DFT results

When Cd2ZnGe3O9 (P-3) is calculated with r2SCAN, the electron density-of-states effective mass is 0.24 m0, the lightest principal electron mass is 0.24 m0, the maximum directional electron effective mass is 0.25 m0, the energy separation to the next conduction band at the CBM is 1.69 eV, the m*_DOS,h is 9.07 m0 and the hole effective mass in the lightest direction is 3.56 m0. We ran r2SCAN on the sodium hafnium nitride NaHf2N3 (Cmcm) and found that its electron density-of-states effective mass is 0.478 m0, its lightest principal electron mass is 0.21 m0, its maximum directional electron effective mass is 2.584 m0, its energy separation to the next conduction band at the CBM is 1.87 eV, its m*_DOS,h is 1.09 m0 and its hole effective mass in the lightest direction is 0.211 m0. We ran r²SCAN+rVV10 on the sodium lanthanum antimonide NaLaSb2 (P4/nmm) and found that its E_form is -0.95 eV/atom. We ran r2SCAN on AsPO4 (P2_1) (remark: without LO-TO splitting) and found that its highest-frequency Γ mode without LO–TO splitting is 1151 cm-1. When BaBe2(PO4)2 (P-3) is calculated with r2SCAN, the static k value is 8.2. We ran r2SCAN on the tantalum vanadium oxide TaVO5 (P2_1/c) (no spin) and found that its mean atomic volume is 13.1 Å³ per atom. Experiment gives TaVO5 (Pnma) a volume of 16.19 Å³/atom (diffraction). When the Sr-Y-Pt compound SrYPt (Pnma) is calculated with r2SCAN, the mass density is 7.24 g/cm^3, the formation energy with respect to competing phases is 71 meV/atom, the cohesive energy of the solid is 4.70 eV/atom and the electronic DOS g(EF) is 0.90 per eV per atom. We ran r²SCAN+rVV10 on AlPS4 (I-4) and found that its mass density is 2.33 g/cm^3, its formation energy with respect to competing phases is -15 meV/atom and its cohesive energy of the solid is 3.95 eV/atom.